Computed values

FeCo₂Al₄ in I4/mmm, No. 139 by BEEF-vdW => heat of formation -0.41 eV per atom
TiNiCoAl in F-43m, No. 216 by GGA-PBEsol => D(E) averaged from about 0.2 eV below to about 0.2 eV above E_F 0.904 states/eV per atom, mean Fermi velocity ⟨v_F⟩ 2.682 10⁵ m/s, Hill-averaged shear modulus G_H 69.66 GPa, Hill-averaged Young's modulus 186.3 GPa, elastic stiffness c11 235.2 GPa, elastic stiffness c12 168.0 GPa
Ca4As2ClBr in P2/m by SevenNet-l3i5 (machine-learned potential) (remark: without LO-TO splitting) => maximum zone-center phonon frequency (no LO-TO splitting) 232 cm^-1
TiTeH₂ in Cm, No. 8 by GGA-PBEsol => D(E) averaged from about 0.4 eV below to about 0.4 eV above E_F 0.282 states/eV per atom, highest Gamma-point phonon wavenumber of the calculated cell 1192 cm^-1
V₂NAs in P6₃/mmc, No. 194 by GGA-PBEsol => elastic stiffness c33 369.0 GPa, elastic stiffness c44 124.6 GPa, Voigt-Reuss-Hill Poisson ratio ν_VRH 0.299, longitudinal acoustic velocity (polycrystalline average) 7.213 km s⁻¹, transverse elastic wave velocity in the polycrystal 3.861 km s⁻¹, Debye temperature (elastic) 571.1 K
m-hafnium(IV) oxide, -2.4% [100] uniaxial strain by r²SCAN => volume 11.2 Å3/atom [experiment: unstrained HfO2 (P21/c): volume = 11.53 Å³/atom (diffraction)]
YAgTe2 in P2/m by GGA-PBEsol => hole eff. mass (directional harmonic avg.) 0.208 m_e, Hill-averaged shear modulus G_H 17.45 GPa, Hill-averaged Young's modulus 45.66 GPa, Voigt-Reuss-Hill Poisson ratio ν_VRH 0.308, longitudinal acoustic velocity (polycrystalline average) 3.163 km s⁻¹
MgCu₂SiS₂Te₂ in C2, No. 5 by r²SCAN => volume 22.8 Å3/atom